GaBAs$_2$ [R3m], +0.5% biaxial strain in the (10-10) plane | SOGGA11-X | calculated E$_g$ (direct): 2.710 eV
β-TiAl$_2$O$_5$, +2.4% uniaxial strain along [010], other dimensions held | DFT-LDA | calculated E$_g$ (direct): 3.176 eV
Cd$_2$KCsAs$_2$ [P4mm] | optB88-vdW (remark: doubtful: the gap is so narrow that the bands may be crossed or inverted) | calculated E$_g$ (direct): 0.156 eV
CsZn2GaSe4 [I222] | r2SCAN+D3(BJ)-ATM | calculated E$_g$ (direct): 2.151 eV
chalcopyrite MgSiAs$_2$ [I$\bar{4}$2d] | DD-r2SCANH | calculated E$_g$ (direct): 1.954 eV; vs measured: optical gap 1.83 eV (at an unstated temperature)
VRb$_2$KO$_4$ [I$\bar{4}$2m], at 2.5 GPa | HSE06 hybrid DFT | calculated E$_g$ (direct): 5.595 eV
BaMg2P2O8 [R-3] | DD-RSH-CAM+SOC | calculated E$_g$ (direct): 10.02 eV
TiAg$_2$BaF$_8$ [P2/m], +0.75% biaxial strain in the (100) plane | TASK | calculated E$_g$ (direct): 2.545 eV
SnHgCu$_2$Te$_4$ [I$\bar{4}$2m], +1.5% biaxial strain in the (001) plane | r2SCAN0 | calculated E$_g$ (direct): 1.188 eV | strain energy: 2.840 meV per atom | mean biaxial stress (tension positive): 0.969 GPa
Cu$_2$CaSiO$_4$ [I$\bar{4}$2m] | DFT (PBEsol) | calculated E$_g$ (direct): 0.526 eV
Sn$_3$ZrS$_7$Se [P3m1] | AK13 | calculated E$_g$ (direct): 1.616 eV
BeAg2SiS4 [I-4], on the lattice of BeAg2GeS4 | HSE06 hybrid DFT | calculated E$_g$ (direct): 3.412 eV
Ag$_4$S$_3$O$_3$ [P1], -2% biaxial strain in the (100) plane | HSE06 hybrid DFT | calculated E$_g$ (direct): 1.015 eV
Sc$_2$Hg$_2$Au$_2$TeS$_5$ [P1] | DFT (PBEsol) | calculated E$_g$ (direct): 1.493 eV
w-BN [P63mc] | DFT (PBEsol) | calculated E$_g$ (direct): 8.200 eV; vs measured: BN (hexagonal (layered), P63/mmc): smallest direct gap 6.42 eV (film, 300 K, photocurrent excitation spectroscopy)
Ga5P2As3 [Cm], at 6 GPa | optB88-vdW | calculated E$_g$ (direct): 1.502 eV; vs measured: GaAs0.6P0.4 (alloy, F-43m) at ambient pressure: band gap 1.91 eV (300 K)
emplectite BiCuS$_2$, -2.4% uniaxial strain along [001] | PBEsol+D3(BJ) | calculated E$_g$ (direct): 0.575 eV; vs measured: unstrained BiCuS2 (Pnma): band gap 1.65 eV (approximate value)
KIrS2 [R3m] | SOGGA11-X | calculated E$_g$ (direct): 4.503 eV
Ge2SSe3 [P-3m1] | HSE06 hybrid DFT | calculated E$_g$ (direct): 0.641 eV
Ba2HfS4 [I4/mmm] | DFT (PBEsol) | calculated E$_g$ (direct): 0.786 eV
Al6PAs5 [P-4m2], at 3 GPa | evGW0@r2SCAN | calculated E$_g$ (direct): 2.023 eV
Al$_2$ScYN$_4$ [C2/m] | N12-SX | calculated E$_g$ (direct): 2.815 eV
SnLi$_2$GeTe$_4$ [Fmm2] | HSE06 hybrid DFT | calculated E$_g$ (direct): 0.934 eV
K$_2$Cs$_2$OI$_2$ [I4/mmm] | HSE06 hybrid DFT | calculated E$_g$ (direct): 2.632 eV
Ga$_2$ZnSTe$_2$Se [P1] | r2SCAN0 | calculated E$_g$ (direct): 2.723 eV
ZrZn$_2$O$_4$ [Imma] | r2SCAN+D3(BJ) | calculated E$_g$ (direct): 3.194 eV
Al7As5Sb2 [R3m], at 3 GPa | DFT-LDA | calculated E$_g$ (direct): 0.741 eV
BiVO$_5$ [C2/c], on the lattice of VSbO5 | LDA+U | calculated E$_g$ (direct): 1.202 eV
Al$_6$GaBN$_8$ [P$\bar{4}$m2], +1% biaxial strain in the (001) plane | HSE06 hybrid DFT | calculated E$_g$ (direct): 4.356 eV
LiRbBr$_2$ [Immm], +1.5% uniaxial strain along [100] | r2SCAN+SOC | calculated E$_g$ (direct): 4.793 eV
CaSrI$_4$ [P2/m], +1% biaxial strain in the (100) plane | TASK | calculated E$_g$ (direct): 5.398 eV
In$_2$MgSiO$_6$ [R3] | MVS | calculated E$_g$ (direct): 3.508 eV